Computed values

With PBEsol, we obtain for ordered Ga$_{0.875}$Al$_{0.125}$P (P3m1) (biaxially strained by -1% in the (0001) plane) a unit-cell edge length a of 3.797 Å, a cell parameter along the c axis of 25.38 Å, a calculated density of 3.999 g cm⁻³, a mean distance to the closest neighbouring atom of 2.338 Å, a shortest P–neighbor distance in the first coordination shell of 2.337 Å and a longest center-to-vertex distance in the P coordination polyhedron of 2.372 Å.
With GFN1-xTB (tight binding), we obtain for rock-salt AgBr (Fm-3m) (started as P21/m) a Poisson's ratio ν$_{H}$ in the Hill approximation of 0.407, a polycrystalline P-wave velocity of 3.341 km s⁻¹, a transverse sound velocity v$_{t}$ of the polycrystalline aggregate of 1.322 km s⁻¹ and a Debye temperature Θ$_{D}$ from the average sound velocity of 152.2 K. In the lab, it shows a Poisson's ratio of 0.401 (isotropic-solid value), a longitudinal speed of sound of 2.9 km/s and a Debye temperature of 144 K (298 K, calorimetric, room temperature fit).
Calculations on cubic perovskite cesium tin iodide (uniaxially strained by +1.6% along [001], zero transverse strain) with r²SCAN yield a mean distance to the closest neighbouring atom of 3.390 Å, a shortest I–neighbor distance in the first coordination shell of 3.121 Å and a longest center-to-vertex distance in the I coordination polyhedron of 3.171 Å.
Calculations on wurtzite beryllium telluride (P6$_{3}$mc) with GFN1-xTB (tight binding) yield a volume per atom of 21.4 Å3/atom.
Calculations on Cd$_{2}$ClSb (P3m1) with PBE yield an electronic DOS in a window of about ±0.2 eV centered on the Fermi energy of 0.227 states/eV per atom and an average Fermi velocity of 6.304 10⁵ m/s.
Calculations on Mo$_{2}$Nb$_{2}$S$_{3}$Se$_{5}$ (P3m1) with PBE+D3(BJ) yield a volume per atom of 19.4 Å3/atom.
With PBEsol, we obtain for L12 Au$_{3}$Pd (Pm-3m) (+3% uniaxial deformation along [001]) a volume per atom of 16.4 Å3/atom.
Calculations on β-BiI (C2/m) (+1.5% uniaxial strain along [100], other dimensions held) with PBE+D3(BJ) yield a theoretical energy gap of 0.63 eV. In experiments on unstrained BiI (C2/m), the band gap is 0.09 eV (ARPES).
Calculations on TaNbO$_{5}$ (tantalum niobium oxide) (Pmc2$_{1}$) (biaxially strained by -0.75% in the (001) plane) with r²SCAN yield a longest center-to-vertex distance in the Ta coordination polyhedron of 2.046 Å and a lattice strain perpendicular to the (001) planes of 0.793 %.
With r²SCAN, we obtain for NaAg4Sb2 (R-3m) a calculated density of 7.237 g cm⁻³, a mean distance to the closest neighbouring atom of 2.886 Å, a unit-cell edge length a of 4.675 Å, a cell parameter along the c axis of 25.38 Å and an average distance from the Ag site to the atoms in its nearest-neighbour shell of 3.017 Å.
Calculations on zirconium nitride (F-43m) (same cell size and shape as NbN) with r²SCAN (remark: without LO-TO splitting) yield a top zone-centre optical mode of 598 cm-1.
With r²SCAN, we obtain for MnHgVO$_{4}$ (manganese mercury vanadium oxide) (Cmcm) a theoretical E$_{CBM}$ − E$_{VBM}$ over the mesh k-points only (may exceed the true E$_{g}$, taken as 0 if below 0.1 eV) of 0.23 eV.
With PBE0@PBE, we obtain for MgZn5S6 (Cm) a theoretical minimum direct energy gap of 4.056 eV.
Calculations on fluorite CdF2 (Fm-3m) with PBE0@PBE yield a theoretical energy gap of 5.72 eV. In the lab, it shows a band gap of 7.8 eV (an indirect gap, at an unstated temperature).
With PBE, we obtain for MgPbPt$_{6}$O$_{8}$ (magnesium lead platinum oxide) (Pm-3) a calculated density of 12.69 g cm⁻³, a mean distance to the closest neighbouring atom of 2.135 Å, a unit-cell edge length a of 5.850 Å and a mean distance between the lead site and the 8 closest atoms of 2.747 Å.
Calculations on YPd$_{4}$B (yttrium palladium boride) (P6/mmm) with PET-OMat-S (machine-learned potential) yield a formation energy from the elements of -0.63 eV/atom.
With PBE, we obtain for a sheet of CrNb2S6 a spin polarization near E$_{F}$ of -24.03 % and a maximum spin magnetic moment on a single atom of 2.566 Bohr magnetons.
Calculations on YGaN$_{2}$ (yttrium gallium nitride) (P4/mmm) with PBE yield a B$_{0}$ of 153 GPa.
With PBE+D3(BJ), we obtain for Li$_{2}$Ag$_{4}$Se$_{3}$ (lithium silver selenide) (P-3m1) a calculated density of 6.731 g cm⁻³, a mean distance to the closest neighbouring atom of 2.649 Å, a unit-cell edge length a of 4.127 Å, a cell parameter along the c axis of 11.41 Å and a mean distance between the selenium site and the 6 closest atoms of 2.650 Å.
With LDA, we obtain for ordered Zr$_{0.5}$Ti$_{0.5}$Pb (Pmma) (uniaxially strained by +3% along [100], zero transverse strain) a theoretical energy gap of 0.00 eV.
Calculations on ordered W$_{0.75}$Mo$_{0.25}$ (C2/m) (R-3m atomic arrangement) with PBE+SOC (remark: doubtful: it includes the strain energy of another functional's geometry) yield an energy difference ΔE with respect to the P2/m ordered configuration of -0.495 meV/atom.
Calculations on Y$_{6}$ScInN$_{8}$ (yttrium scandium indium nitride) (C2/m) (+2.4% uniaxial deformation along [001]) with LDA yield a unit-cell edge length a of 21.80 Å, a unit-cell parameter b of 3.349 Å, a cell parameter along the c axis of 5.983 Å, a calculated density of 6.154 g cm⁻³, a mean distance to the closest neighbouring atom of 2.351 Å and a shortest N–neighbor distance in the first coordination shell of 2.285 Å.
With PET-OMat-S (machine-learned potential), we obtain for rock-salt SnSe (Fm-3m) a B$_{0}$ of 46 GPa. Experiment gives SnSe (alpha-SnSe, GeS type, orthorhombic Pnma) a bulk modulus of 31.1 GPa (synchrotron powder XRD in DAC).
Calculations on TaMoSTe3 (P3m1) (-3.6% uniaxial strain along [1-100]) with r2SCAN+rVV10 yield an electronic DOS in a window of about ±0.2 eV centered on the Fermi energy of 0.578 states/eV per atom.